Calculated properties

Formula; Symmetry; Case; Theory; Remark; Volume per atom [Å3/atom]; lab value
tetragonal TiRu3C2N2; I4/mmm; -; r²SCAN; -; 9.8; -
hexagonal Hf2ScN; P6_3/mmc; -2.4% uniaxial strain along [11-20]; PET-OMAD-S (machine-learned potential); -; 16.9; -
tetragonal Be2SnGeAs4; I-4; +2% biaxial strain in the (001) plane; WC; -; 21.3; -
ilmenite NiTiO3; -; -1.5% uniaxial strain along [0001]; r2SCAN+rVV10; not the ground state; 9.8; unstrained NiTiO3 (R-3): volume 10.11 Å³/atom (diffraction)
monoclinic Hg3Se2Te; Cm; -; GGA-PBEsol; -; 30.7; -
rhombohedral MgLu2IrO6; R-3; -; HSE; -; 11.8; -
hexagonal Ca3As2P; P-62m; -; HISS+SOC; -; 25.6; -
hexagonal YIr3B2; P6/mmm; -; r2SCAN-L; -; 13.6; YIr3B2 (C2/m): volume 13.18 Å³/atom (diffraction)
half-Heusler LiZnP; -; -; AM05; -; 15.4; volume 16.08 Å³/atom (diffraction)
orthorhombic Pb3SeO4I2; Amm2; -; MS-B86bl; -; 22.9; -
TiW5Sb2; P-4m2; -; MACE-MPA-0 (machine-learned potential); -; 16.9; -
rhombohedral AlCl3; R-3; -; optB88-vdW; -; 22.1; AlCl3 (C2/m): volume 22.09 Å³/atom (diffraction)